Calculated properties

Q: What does GGA-PBE give for CsCaIBr2 [P4/mmm, no. 123]?
A: The volume is 41.7 Å³ per atom.

Task: estimate the GGA-PBE result for CeLaTa2S2 [P4mm, no. 99].
Answer: volume 24.1 Å³ per atom

Q: What does PET-OMat-S (machine-learned potential) give for ZnGa2 [P4/mmm, no. 123]?
A: The volume is 18.3 Å³ per atom.

Task: estimate the MACE-MPA-0 (machine-learned potential) result for ScAlO3 [R3c, no. 161] (at 2 gigapascals).
Answer: volume 9.9 Å³ per atom
In the lab, ScAlO3 (Pnma) at ambient pressure shows a volume of 9.30 Å³/atom (diffraction).

Task: estimate the MACE-MPA-0 (machine-learned potential) result for ZrZn2Al [P4/mmm, no. 123].
Answer: volume 16.8 Å³ per atom

Task: estimate the GGA-PBEsol result for ordered Hf0.5Ti1.5N [Amm2, no. 38] (uniaxial strain ε = +1% along [010]).
Answer: volume 12.9 Å³ per atom

Q: What does GGA-PBE give for InSc2N3 [P3m1]?
A: The volume is 15.0 Å³ per atom.

Q: What does PET-OMAD-S (machine-learned potential) give for Hf8C3N3 [C2/m, no. 12] (+1% (001) biaxial strain)?
A: The volume is 13.7 Å³ per atom.